Simulation summary

- hexagonal Ta₂Mg₄O₉ (P6₃/m): r2SCAN+D3(BJ)-ATM average electron effective mass 1.04 mₑ
- FeRh2In (P4/mmm), -3% uniaxial strain along [100]: PBEsol+DMFT largest screened d-shell local moment in the paramagnetic phase 2.992 Bohr magnetons, highest instantaneous on-site magnetic moment of the d electrons 3.120 Bohr magnetons
- Pd3Ge (I4/mcm): PBEsol (remark: doubtful) electrical resistivity at 300 K 26.6 micro-ohm cm
- YMn2Ge2 (I4/mmm): HSE06 electronic density of states near the Fermi level (within about 0.2 eV) 0.226 states/eV per atom, spin polarization ratio near the Fermi energy -26.20 %, largest on-site spin moment 4.165 Bohr magnetons; vs expt.: ordered moment 2.23 μB (for Mn, 2 K, neutron powder diffraction)
- ScYS3 (R3c): PBEsol elastic constant C13 58.14 GPa, elastic constant C33 101.6 GPa, elastic constant C44 36.19 GPa, Poisson's ratio (Voigt–Reuss–Hill average) 0.339, longitudinal sound speed in the polycrystalline material 5.860 km/s, polycrystalline transverse sound velocity 2.890 km/s
- ZnLi3 (Pm-3m), on the lattice of ZnAg3: rMS-RPBEl theoretical energy band gap 0.00 eV
- wurtzite cadmium telluride (P6₃mc), (11-20)-plane biaxial strain: +2%: r2SCANh+SOC theoretical direct gap E_g,dir 1.299 eV, ΔE vs. the undeformed cell 5.572 meV atom⁻¹, ⟨σ_∥⟩ (tension positive) 1.277 GPa; vs expt.: CdTe (P63mc): band gap 1.47 eV (film, UV-Vis absorption)
- cubic NiIrBa₂O₆ (Fm-3m), (001)-plane biaxial strain: +1%: r2SCAN largest on-site spin moment 1.759 Bohr magnetons, ΔE vs. the undeformed cell 1.767 meV atom⁻¹
- B2 GaCo, uniaxially strained by -1% along [001]: HSE06 theoretical energy band gap 0.00 eV
- MgSb2O6 (P-31m): r2SCAN+D3(BJ)-ATM average volume per atom 11.6 Å³/atom; vs expt.: MgSb2O6 (P42/mnm): volume 10.97 Å³/atom (diffraction)
- tetragonal AgNbZr₂ (P4/mmm): r2SCAN-L average volume per atom 20.5 Å³/atom
- Ba2ScSbO6 (Fm-3m), on the lattice of Ba2GaSbO6: HISS+SOC theoretical direct gap E_g,dir 7.440 eV; vs expt.: unstrained Ba2ScSbO6 (Fm-3m): band gap 4.2 eV (powder, diffuse reflectance)
- rhombohedral cesium hexafluoroiodate(V) (R-3), (10-10)-plane biaxial strain: +2%: r2SCAN (remark: without LO-TO splitting) highest Γ-point phonon frequency 564 cm-1
- cubic RhIrHfSc (F-43m): BLYP+SOC heat of formation -1.07 eV/atom
- RhAu (Fddd): OFR2 electronic density of states near the Fermi level (within about 0.4 eV) 1.155 states/eV per atom, spin polarization ratio near the Fermi energy -8.37 %, largest on-site spin moment 0.843 Bohr magnetons
- Y3PdZn3Si2 (P-62m): PET-OMat-S (machine-learned potential) lowest zone-center optical phonon frequency (negative if imaginary) 109.0 cm-1